{"compound": "Ba₃V₂Si₄O₁₄", "space_group": "#5", "method": "PBE+U", "lattice parameter a [Å]": 14.79, "b-axis lattice constant [Å]": 8.066, "cell parameter along the c axis [Å]": 5.366, "conventional unit-cell parameter β [°]": 91.80}
{"compound": "2H-copper(I) aluminate", "space_group": "#194", "measured": "volume = 9.99 Å³/atom (diffraction)", "method": "rigid-ion Morse (force field)", "mean atomic volume [Å³/atom]": 10}